compound & symmetry & method & result & measured \\
\hline
Cl2 F4 K2 Se1 & I4/mmm & r2SCAN & ΔH$_{f}$ -1.98 eV per atom & - \\
Cu1 Rb1 Se1 Te2 Ti1 & P2$_{1}$/m & r²SCAN+rVV10 & atomic volume 27.0 Å³ per atom & - \\
HgCdS2 & P-4m2 & r²SCAN+rVV10 & V$_{zz}$(Cd) 0.61 ×10²¹ V/m²; Cd-site field-gradient asymmetry parameter 0.00; V$_{zz}$(S) 2.57 ×10²¹ V/m²; S-site field-gradient asymmetry parameter 0.96; absolute value of the nuclear quadrupole coupling constant of sulfur 4.32 MHz; position of the highest-frequency peak in the sulfur NQR spectrum 2.47 MHz & - \\
Cu1 O4 W1 & P2$_{1}$/c & HSE06 & maximum magnitude of the atomic-sphere moment μ(Cu) 0.76 μB & Cu1 O4 W1 (P-1): ordered moment 0.67 μB (for Cu) \\
Ge1 Ir3 Sr2 & R-3m & r2SCAN & lightness in the CIE L*a*b* color space 84; CIELAB a* 1; b* value 5; C*$_{ab}$ 6 & - \\
B2 Co3 Hf1 & P6/mmm & r2SCAN & ΔH$_{f}$ -0.49 eV per atom & - \\
Sc2Pd5Si3 & Cmc21 & r2SCAN & Sc 3d projected DOS at the Fermi level (states/eV per Sc atom) 0.76; Pd 4d projected DOS at the Fermi level (states/eV per Pd atom) 0.23; Si 3p projected DOS at the Fermi level (states/eV per Si atom) 0.47 & - \\
Ga2 Mg7 Pd2 & C2/m & r2SCAN & intraband plasma frequency 5.29 eV; rms band velocity at the Fermi level 8.34 ×10⁵ m/s; product of resistivity and mean free path 15.8 ×10⁻¹⁶ Ω m²; minimum plasma frequency 4.78 eV; max. plasma freq. 5.65 eV; product of bulk resistivity and mean free path (ρ$_{0λ}$) along the optimal axis 14.2 ×10⁻¹⁶ Ω m² & - \\
Cs3PuS3 & P-1 & r²SCAN+rVV10 & n(Cs 5p) per atom summed over filled states 5.9; occupied Cs 5p band centre relative to the VBM -9.30 eV; n(Pu 6d) per atom summed over filled states 2.2; n(Pu 5f) per atom summed over filled states 5.3; occupied Pu 5f band centre relative to the VBM -0.86 eV; n(S 3p) per atom summed over filled states 4.9 & - \\
CaAu5 & F-43m & r2SCAN & lightness in the CIE L*a*b* color space 79; CIELAB a* 5; b* value -1; C*$_{ab}$ 6 & - \\
SrAg3In & Imma & r2SCAN & intraband plasma frequency 5.03 eV; rms band velocity at the Fermi level 7.00 ×10⁵ m/s; product of resistivity and mean free path 14.9 ×10⁻¹⁶ Ω m²; minimum plasma frequency 4.78 eV; max. plasma freq. 5.19 eV; product of bulk resistivity and mean free path (ρ$_{0λ}$) along the optimal axis 14.2 ×10⁻¹⁶ Ω m² & - \\
Fe1 O13 Pb4 Sb3 & R3m & r²SCAN+U & average atomic basin volume of lead from Bader analysis 21.1 Å^3; average atomic basin volume of iron from Bader analysis 7.8 Å^3; average atomic basin volume of antimony from Bader analysis 9.0 Å^3; average atomic basin volume of oxygen from Bader analysis 13.2 Å^3 & - \\
Sr(SH)$_{2}$·2H$_{2}$O & C2/m & r²SCAN+rVV10 & V$_{zz}$(Sr) 3.68 ×10²¹ V/m²; Sr-site field-gradient asymmetry parameter 0.87; absolute value of the nuclear quadrupole coupling constant of strontium 27.2 MHz; position of the highest-frequency peak in the strontium NQR spectrum 4.23 MHz; V$_{zz}$(O) -14.5 ×10²¹ V/m²; O-site field-gradient asymmetry parameter 0.74 & - \\
La1 Te4 Y3 & Cmmm & r²SCAN+rVV10 & first-neighbor distance r(Y–Te) 3.04 Å; first-neighbor distance r(La–Te) 3.18 Å & - \\
K$_{2}$AlF$_{5}$·H$_{2}$O & Cmcm & r2SCAN & n(H 1s) per atom summed over filled states 0.3; occupied H 1s band centre relative to the VBM -5.54 eV; n(F 2p) per atom summed over filled states 5.7; occupied F 2p band centre relative to the VBM -2.19 eV & - \\
In1 La5 Sn2 & I4/mcm & r2SCAN & net spin moment 0.13 μ_B/atom & - \\
Br6 Ga1 In1 U1 & P-31c & r²SCAN+U shifted to the HSE06 gap & long-wavelength refractive index 1.98; high-frequency dielectric constant 3.91; 589 nm refractive index 2.09; long-wavelength refractive-index anisotropy 0.058; birefringence (λ = 589 nm) 0.081; direct absorption onset at α = 1 μm⁻¹ 2.41 eV & - \\
Fe1 O3 S1 Sr2 & P4/nmm & r2SCAN & average atomic basin volume of strontium from Bader analysis 16.2 Å^3; average atomic basin volume of iron from Bader analysis 7.5 Å^3; average atomic basin volume of oxygen from Bader analysis 13.3 Å^3; average atomic basin volume of sulfur from Bader analysis 26.8 Å^3 & - \\
Cd1 N2 O1 Ti4 & P-6m2 & HSE06 & calculated E$_{gap}$ 0.00 eV & - \\
Er6Ni2Sn & Immm & r2SCAN & lightness in the CIE L*a*b* color space 77; CIELAB a* 1; b* value 3; C*$_{ab}$ 4 & - \\
Ag2 Au1 Pd1 & I4/mmm & r2SCAN & unscreened free-carrier plasma energy ħω_p 7.14 eV; lowest principal unscreened plasma frequency 7.02 eV; LSPR quality factor −ε′/ε″ (λ = 633 nm) 0.65; absorptance averaged over the solar spectrum in the opaque limit 32 %; T$_{vis}$ of a 10 nm film 37 %; bandwidth of hyperbolic dispersion 0.00 eV & - \\
Ag3 As1 Br2 F6 & C2/m & r2SCAN & average atomic basin volume of silver from Bader analysis 22.0 Å^3; average atomic basin volume of arsenic from Bader analysis 5.1 Å^3; average atomic basin volume of bromine from Bader analysis 31.1 Å^3; average atomic basin volume of fluorine from Bader analysis 14.0 Å^3 & - \\
Cl6 Hg1 Mn1 Pb1 & P-31c & r²SCAN+U+rVV10 & m$_{h}$* (ab plane) 2.0 m_0; m*$_{h}$,∥c 1.7 m_0 & - \\
Au1 Pd1 Zr1 & I4mm & r2SCAN & V$_{zz}$(Zr) -0.53 ×10²¹ V/m²; Zr-site field-gradient asymmetry parameter 0.00; absolute value of the nuclear quadrupole coupling constant of zirconium 2.26 MHz; position of the highest-frequency peak in the zirconium NQR spectrum 0.678 MHz; V$_{zz}$(Pd) -5.09 ×10²¹ V/m²; Pd-site field-gradient asymmetry parameter 0.00 & - \\